Q: What does PBEsol give for tetragonal IrPt (space group #123)?
A: The cell volume per atom is 14.5 Å^3/atom.

Task: estimate the PBE result for cubic BaSrHfTiO6 (space group #216).
Answer: cell volume per atom 13.6 Å^3/atom

Task: estimate the LDA result for rhombohedral Cd2GeSiO6 (space group #146).
Answer: cell volume per atom 10.6 Å^3/atom

Q: What does PBE give for orthorhombic CdBiS2Cl (space group #62) (-1% biaxial strain in the (100) plane)?
A: The cell volume per atom is 24.6 Å^3/atom.
In experiments on unstrained CdBiS2Cl (Pnma), the volume is 23.76 Å³/atom (293 K, diffraction).